C4H12O3Si (P21/c): calculated and measured properties

Volume
- measured: 9.08 Å³/atom (100 K, diffraction)
- calculated, r2SCAN+rVV10: 8.62 Å³/atom